Computed values

Q: What does PW91 give for TiSi2O6 (space group C222)?
A: The V/N is 16.1 Å^3/atom.

Q: What does PBEsol give for In3NAs2 (space group Imm2)?
A: The V/N is 23.2 Å^3/atom.

Q: What does PET-OMAD-S+D3(BJ) (machine-learned potential) give for Mg2SnSiN4 (space group I-4) (-0.8% axial strain in the [001] direction)?
A: The V/N is 12.0 Å^3/atom.

Q: What does optB88-vdW give for Ge2BiSb3Te8 (space group R3m)?
A: The V/N is 33.5 Å^3/atom.

Task: estimate the r²SCAN+D3(BJ)-ATM result for AsNbO4 (space group P-1).
Answer: V/N 13.5 Å^3/atom

Q: What does PBEsol give for marcasite-type nickel diarsenide (ε_biax = +0.8% in the (001) plane)?
A: The V/N is 16.1 Å^3/atom.
In experiments on unstrained NiAs2 (Pnnm), the volume is 16.29 Å³/atom (diffraction).

Q: What does r²SCAN give for CsInI4 (space group Cmmm)?
A: The V/N is 51.9 Å^3/atom.
When CsInI4 (P21/c) is measured, the volume is 47.41 Å³/atom (diffraction).

Task: estimate the PBEsol result for SrZn2Sb2 (space group P-3m1).
Answer: V/N 26.2 Å^3/atom
Experimentally, SrZn2Sb2 (P-3m1) has a volume of 27.06 Å³/atom (diffraction).